CaCo5 [P6/mmm] was studied in r²SCAN, where its calculated band gap equals 0.00 eV.
C49 hafnium digermanide (-1.5% uniaxial strain along [100]) was studied in r²SCAN, where its lattice constant a equals 3.725 Å, its lattice constant b equals 15.10 Å, its lattice constant c equals 3.757 Å, its density equals 10.18 g/cm³, its mean distance to the nearest neighbour equals 2.657 Å and its shortest distance from Hf to its first shell of neighbours equals 2.744 Å. In experiments on HfGe2 (Cmcm), a = 3.793 Å (polycrystal, powder X-ray diffraction, on the paper's own axes).
TaVW2 [Fm-3m] was studied in HSE06, where its density of states within about 0.2 eV of the Fermi level equals 0.653 states/eV per atom and its mean Fermi velocity equals 7.144 10⁵ m/s.
Within r²SCAN+rVV10, SnMoS2Se2 [No. 6] (at 8 GPa) is found to have a longest distance from S to its first shell of neighbours of 2.394 Å and a change in volume of -14.37 %.
sodium niobium oxide [No. 99] (+1.8% shear strain between [001] and [110]) was studied in GLLB-SC, where its calculated band gap equals 4.15 eV. Experimentally, unstrained NaNbO3 (orthorhombic perovskite, Pbcm) has a band gap of 3.45 eV.
Sr2CuFeO3S [No. 129] was studied in PBEsol, where its formation energy equals -1.88 eV/atom.
Within optB88-vdW, HfZrTaSe6 [No. 146] is found to have a density of states within about 0.2 eV of the Fermi level of 0.464 states/eV per atom.
marcasite-type NiSe2 [Pnnm] was studied in PBEsol, where its elastic Debye temperature equals 294.9 K. Experimentally, NiSe2 (Pa-3) has a Debye temperature of 297 K (calorimetric, low-temperature limit).
Ge3S5Te [No. 156] was studied in TM (remark: doubtful: it includes the strain energy of another functional's geometry), where its formation energy equals -0.28 eV/atom.
Sn3SeTe2 [No. 164] (+1% uniaxial strain along [0001]) was studied in LAK, where its energy relative to the unstrained cell equals 0.477 meV/atom and its uniaxial stress, positive in tension equals 0.474 GPa.
Within r²SCAN+SOC, MgAgZn2Te4 [Ama2] is found to have a density of states within about 0.4 eV of the Fermi level of 0.371 states/eV per atom.
Within HSEsol, In2MnZnF6 [No. 225] (-3% uniaxial strain along [110], other dimensions held) is found to have a calculated band gap of 3.51 eV.
TiNiCu2 [No. 216] was studied in PBEsol, where its formation energy equals -0.17 eV/atom.
Within PBEsol, CrFe5Si2 [No. 139] (on the lattice of CrFe5Al2) (remark: doubtful) is found to have a mean distance to the nearest neighbour of 2.398 Å and a mean distance from the Si site to its 14 nearest neighbours of 2.565 Å.
Mn4Co5 [I4/mmm] (+3.6% uniaxial strain along [100]) was studied in r²SCAN+rVV10, where its density of states within about 0.2 eV of the Fermi level equals 0.418 states/eV per atom, its spin polarisation near the Fermi level equals -20.21 %, its largest spin moment on one atom equals 3.506 μB, its energy relative to the unstrained cell equals 6.326 meV/atom and its uniaxial stress, positive in tension equals 4.552 GPa.
TiAl3-type VPt3 was studied in MACE-MPA-0 (machine-learned potential), where its volume equals 15.0 Å³/atom. Experimentally, it has a volume of 14.58 Å³/atom (diffraction).